{"formula": "(10-11)-oriented rhombohedral elemental antimony surface", "case": "slab thickness = 3.6 Å", "xc": "optB86b-vdW", "valence band maximum below the vacuum level [eV]": 5.0}
{"formula": "NbMo2", "sg": "P-3m1, #164", "xc": "DFT-PBE", "density of states within about 0.2 eV of the Fermi energy [states/eV per atom]": 0.557}
{"formula": "ordered Hg0.5Zn0.5Se0.5S0.5", "sg": "P3m1, #156", "xc": "DFT-PBE", "B_0 [GPa]": 51}
{"formula": "(010)-oriented Al6P4SbAs surface", "sg": "Cm, #8", "case": "slab thickness = 6.0 Å", "xc": "DFT-PBEsol", "surface energy γ [J m⁻²]": 1.0}
{"formula": "Ti3HfCN3", "sg": "R3m, #160", "case": "V_Hf^{0}, pure-element reservoirs, 32-atom supercell", "xc": "DFT-PBE", "defect formation energy [eV]": 4.6}
{"formula": "GeSiO4", "sg": "Cmmm", "case": "(100) surface, 6.1 Å film", "xc": "r2SCAN+D3(BJ)-ATM", "conduction band minimum below the vacuum level [eV]": 4.4}
{"formula": "TiNbSi4", "sg": "F222", "case": "(110) surface, 8.4 Å film", "xc": "DFT-PBE", "mean distance to the closest neighbouring atom [Å]": 2.515, "film thickness measured between the outermost atomic centers [Å]": 7.742, "shortest nearest-neighbor distance [Å]": 2.454}
{"formula": "rutile VO2", "sg": "P42/mnm", "case": "(100) surface, 4.5 Å film", "xc": "DFT-PBEsol", "surface energy γ [J m⁻²]": 0.8}
{"formula": "(11-20)-oriented layered α-lithium aluminium oxide surface", "case": "slab thickness = 5.6 Å", "xc": "PBE0@PBE", "calculated minimum direct band gap [eV]": 5.879}
{"formula": "ordered Cd0.5Mg0.5Al2O4", "sg": "F-43m, #216", "xc": "DFT (LDA)", "m_e* [m_0]": 0.36}
{"formula": "(110)-oriented YInN2 surface", "sg": "P4/mmm, #123", "case": "slab thickness = 4.8 Å", "xc": "DFT-PBEsol", "surface energy γ [J m⁻²]": 0.9}
{"formula": "ordered Ga1.5Al0.5O3", "sg": "R3, #146", "case": "Zn_Ga (site 1 of 3), substitution level 1/12", "xc": "DFT-PBEsol", "remark": "doubtful: it includes the strain energy of another functional's geometry", "ΔE_sub [eV]": 3.0}
{"formula": "ordered Ge0.375Si0.625", "sg": "P1, #1", "case": "P_Si (site 5 of 5), substitution level 1/20", "xc": "optB86b-vdW", "calculated ε(lowest unoccupied) − ε(highest occupied) [eV]": 0.000}
{"formula": "InGaO3", "sg": "R-3, #148", "xc": "HSE06+D4", "calculated largest spacing between adjacent energy levels near the Fermi level [eV]": 3.053, "calculated ε(lowest unoccupied) − ε(highest occupied) [eV]": 3.053, "measured": "InGaO3 (β-Ga2O3 type, C2/m): band gap = 3.3 eV (approximate)"}
{"formula": "Li4RhH4", "sg": "I4/m, #87", "xc": "DFT (LDA)", "mean atomic volume [A^3/atom]": 8, "measured": "volume = 9.18 Å³/atom (diffraction)"}
{"formula": "LaFeGe3", "sg": "I4mm", "case": "(100) surface, 8.6 Å film", "xc": "DFT-PBEsol", "mean distance to the closest neighbouring atom [Å]": 2.482, "film thickness measured between the outermost atomic centers [Å]": 6.620, "shortest nearest-neighbor distance [Å]": 2.269}